Calculated properties

TaPt in Pmma by LDA -> E_form -0.7 eV per atom
argutite (germanium oxide), ε_[110] = -2%, uniaxial by r2SCAN -> lattice parameter a 4.361 Å, cell length c 2.891 Å, ρ 6.320 g cm⁻³, mean nearest-neighbour distance 1.874 Å, shortest Ge nearest-neighbour distance 1.867 Å, d_max from Ge to its first coordination shell 1.899 Å; vs measured: unstrained GeO2 (P42/mnm): a = 4.396 Å (298 K, X-ray powder diffraction); unstrained GeO2 (tetragonal, P42/mnm): density = 6.24 g/cm³
Hf2SiO in P63/mmc, +1.5% biaxial strain in the (0001) plane by HSE06 -> frequency of the lowest Γ-point optical mode (negative values denote imaginary frequencies) 58.87 cm⁻¹
Cu₂ZnZrS₂Te₂ in Fmm2, P = 4 GPa by r2SCAN -> ρ 5.795 g cm⁻³, mean nearest-neighbour distance 2.386 Å, ⟨dNN⟩ (Zr site, 4-fold coordination) 2.601 Å
LiSr₂NTe in P4/mmm by PBEsol -> isotropic shear modulus μ (Hill approximation) 37.63 GPa, VRH Young's modulus 90.29 GPa, elastic modulus C11 110.0 GPa, elastic modulus C12 22.86 GPa, elastic modulus C13 26.77 GPa, elastic modulus C33 81.47 GPa
CoNiSi₂ in P4mm, constrained to the PtNiSi₂ lattice by PBEsol -> magnetic moment per atom 0.1 μB per atom
zincblende gallium(III) arsenide, ε_[111] = +2.4%, uniaxial by LDA -> frequency of the lowest Γ-point optical mode (negative values denote imaginary frequencies) 261.4 cm⁻¹
InGaSe₃ in Cc by LDA (remark: doubtful: it includes the strain energy of another functional's geometry) -> E_form -0.5 eV per atom